Calculated properties

In the lab, Al11Mn4 (P-1) shows a volume of 14.45 Å³/atom (diffraction). Calculations on low-temperature Al₁₁Mn₄ with r²SCAN yield a volume of 14.2 Å³ per atom.

Calculations on AlBe₂CuTe₄ (space group I4̄2m) with an optimally tuned hybrid with spin-orbit coupling yield a calculated band gap of 2.45 eV.

Calculations on ScY₃O₆ (space group Ia3̄) with r²SCAN yield a shear modulus of 69 GPa and a Young's modulus of 181 GPa.

Calculations on CsHgNO₃Br₂ (space group P6₃/mmc) with HSE yield a calculated least direct gap of 4.35 eV.

Calculations on Ac₄PbSe₃ (space group I4/mmm) with r²SCAN+rVV10 yield a formation energy of -1.85 eV per atom.

With r²SCAN, we obtain for ordered Sc₂.₅In₀.₅N₂ (space group R3̄m) a net magnetic moment of 0.00 μB per atom.

With HSE, we obtain for ordered Ga₀.₂₅Al₀.₇₅As (space group P4̄3m) a volume of 22.9 Å³ per atom.

Calculations on Cr₄Al₃GaMg₄S₁₆ (space group P2/m) with r²SCAN yield a shear modulus of 38 GPa and a Young's modulus of 99 GPa.

Calculations on the (1-11) surface of Zr7N8 (space group P-1) with GGA-PBEsol yield a work function of 2.77 eV.

With r²SCAN, we obtain for InMgBr₃ (space group Pnma) a formation energy of -1.33 eV per atom.

Calculations on Mo₅Y₃₆TeO₇₂ (space group P1̄) with r²SCAN yield a calculated band gap of 2.64 eV.

With r²SCAN, we obtain for the (221) surface of Nb3Al (space group Cmcm) a work function of 4.44 eV.

Calculations on substitutional scandium on the barium site (ScBa) in W₂Ba₃O₉ (space group R3̄c) with the study of a defect in HSE06 (with r²SCAN's lattice and size correction) yield a defect's donor level by HSE06, below the conduction-band bottom of 1.28 eV, a defect's acceptor level by HSE06, above the valence-band top of 3.80 eV and a defect's deepest level by HSE06, from the nearer band edge of 1.28 eV.

Calculations on interstitial Ni in Nb3Ge2 (space group P4/mbm) with GGA-PBEsol yield a binding energy of one added Ni atom of -0.88 eV, a volume that one added Ni atom takes up of 10.0 Å³ and a change of the cell's net moment with one Ni atom added of 0.00 μB.

Calculations on TcTiHf (space group Imma) with r²SCAN yield a shear modulus of 48 GPa and a Young's modulus of 133 GPa.

With r²SCAN, we obtain for Ho3GaS6 (space group Cmc21) a bulk modulus of 72 GPa.

Calculations on substitutional chromium on the aluminum site (CrAl) in Al₂Cu₂Se₃S (space group C2) with the study of a defect (r²SCAN, against HSE06's band edges) yield a defect's formation energy in mid-gap, under the growth that favours it of 0.99 eV.

With r²SCAN, we obtain for InHo (space group Pm3̄m) a formation energy of -0.58 eV per atom.

With HSE, we obtain for LuBi3O6 (space group R-3) a calculated least direct gap of 3.55 eV and a calculated band gap with spin-orbit coupling of 3.10 eV.

Calculations on the (001) face of Sn₃KAs₃ (space group Pnma) with the study of adsorption in HSE06+D4 (starting from r²SCAN+rVV10's structures) yield an adsorption energy of O by HSE06+D4 of 0.36 eV.

Calculations on the (102) face of ordered Mg₀.₅Hg₀.₅S (space group I4̄2d) with r²SCAN yield a surface energy of 0.45 J/m².

Calculations on ZnCdMg₂Te₄ (space group I4̄2m) with r²SCAN+rVV10 yield a formation energy of -0.77 eV per atom.

When LiAsSe2 (Cc) is measured, the volume is 21.74 Å³/atom (100 K, diffraction). Calculations on LiAsSe2 (space group Cc) with r²SCAN+rVV10 yield a volume of 22.0 Å³ per atom.

Calculations on the (001) face of In₇Ba₂Ge (space group P4̄m2) with r²SCAN (remark: on the first side of (001), N next to Ba, H to Ba and In) yield a barrier to splitting gaseous NH3 in r2SCAN of 0.63 eV, a barrier to splitting adsorbed NH3 in r2SCAN of 1.25 eV and a transition-state energy for splitting NH3 in r2SCAN of 0.626 eV.

With r²SCAN+rVV10, we obtain for Ta₃AsTe₃ (space group P6₃/m) a density of 10.09 g/cm³, an energy above competing phases of 25 meV/atom, a cohesive energy of 5.55 eV/atom and a states at Fermi level of 0.23 per eV per atom.

With r²SCAN, we obtain for Mn₅B₆ (space group Cmmm) a density of 6.24 g/cm³, an energy above competing phases of 17 meV/atom, a cohesive energy of 5.26 eV/atom and a states at Fermi level of 0.29 per eV per atom.

With r²SCAN+rVV10, we obtain for the (111) surface of Sc3ZrO (space group P4/mmm) a work function of 3.87 eV.

Calculations on Al₃₂GeSi₁₅Te₁₆ (space group P4̄) with HSEsol yield a volume of 25.9 Å³ per atom.

With the study of adsorption in HSE06+D4 (starting from r²SCAN's structures), we obtain for the (001) face of BiNi₂Sr₅ (space group I4/mcm) an adsorption energy of H by HSE06+D4 of -0.80 eV, an adsorption energy of CO by HSE06+D4 of -2.07 eV and an adsorption energy of H less that of CO by HSE06+D4 of 1.27 eV.

With the study of doping limits (r²SCAN, against HSE06's band edges), we obtain for lanthanum fluoride selenide (space group P6₃/mmc) a n-type doping limit below the conduction-band bottom of -1.06 eV, a p-type doping limit above the valence-band top of 0.88 eV and a lower doping limit of -1.06 eV.

Calculations on ScAsTe (space group Pnma) with r²SCAN yield a net magnetic moment of 0.00 μB per atom.

Calculations on the (010) face of Ti₁₀O₁₃ (space group C2/m) with r²SCAN yield an adsorption energy of H by r2SCAN of -0.228 eV.